compound	space group	measured	theory	atomic volume [Å3/atom]
BaSrSiO4	P21/m	-	r2SCAN	16
FeNiRh6	P4/mmm	-	r2SCAN	13
Ti5Rh	Cmmm	-	r2SCAN	16
IrPd2Sb6	P-31m	-	r2SCAN	24
ZrGa3	Pm-3m	ZrGa3 (I4/mmm): volume 17.21 Å³/atom (diffraction)	r2SCAN	17
La8PtZn2	C2/m	-	r2SCAN	31
C13H22O2	P21	-	r2SCAN+rVV10	8
Ba3Ag2P4	C2/m	-	r2SCAN+rVV10	25
C9H12CuN2O7	P-1	-	r2SCAN+rVV10	9
CaPdZnGa	R3m	-	r2SCAN	21
MgPd7Pt4	P-1	-	r2SCAN	15
BaMg30CoO32	P4/mmm	-	r2SCAN+U	10